First-principles data

Compound  Space group  System  Functional  Computed band gap [eV]  observed
CaNb2O6  C2/m  -  HSE06  5.27  -
CaBi$_2$O$_5$ (calcium bismuth oxide)  No. 61  -  HSE06 with spin-orbit coupling  1.70  -
alpha-GaGeTe  -  -  G0W0 with spin-orbit coupling  1.03  -
CaCu$_2$O$_4$ (calcium copper oxide)  No. 88  -  r²SCAN  0.97  -
Hf15WO32  Cm  -  HSE06  2.33  -
yavapaiite-type BaGe(PO$_4$)$_2$  -  start: r²SCAN  GW (G₀W₀@r2SCAN)  7.99  -
Bi$_3$InO$_6$ (bismuth indium oxide)  No. 206  -  HSE06  3.40  -
tetragonal tungsten bronze Ba$_3$Ta$_5$O$_{15}$  -  -  HSE06  0.00  -
ordered Mg$_{0.8}$Hg$_{0.2}$S  No. 160  -  DD-r2SCANH with spin-orbit coupling  3.02  -
Y$_8$ReSi$_7$O$_{28}$  No. 1  -  HSE06  2.53  -
Ruddlesden-Popper Ba$_2$ZrO$_4$  No. 139  -  HSE06  4.62  -
Ti$_8$W$_2$Ir intermetallic  No. 12  -  PBEsol  0.00  -
Ba$_2$Zr$_3$S$_8$ (barium zirconium sulfide)  No. 12  -  r2SCAN+rVV10  1.25  -
antifluorite Ca$_2$Ge  -  -  HSE06  1.03  -
Cs2NaSbCl6 double perovskite  Fm-3m  -  HSE06  3.88  -
Sr$_3$Hf$_2$O$_7$ (strontium hafnium oxide)  No. 68  -  HSE06  5.69  -
Pt$_7$Sn intermetallic  No. 225  -  r²SCAN  0.00  -
Li2Nb4O11  C2/c  -  r2SCANh  3.96  -
Zn$_2$AlAsS$_2$  No. 156  -  HSE06  2.24  -
MgGaGeN$_3$  No. 9  -  HSE06  3.78  -
La$_2$AlGe$_2$ (lanthanum aluminum germanide)  No. 71  -  r²SCAN  0.00  -
Ga4Sb2S9  P21/m  -  r2SCAN+rVV10  1.16  -
Ba$_7$AgGa$_5$Se$_{15}$ (barium silver gallium selenide)  No. 159  -  HSE06  3.04  -
CuInSeS  No. 9  -  HSE06  1.08  CuInSeS (I-42d): band gap 1.25 eV (powder, diffuse reflectance)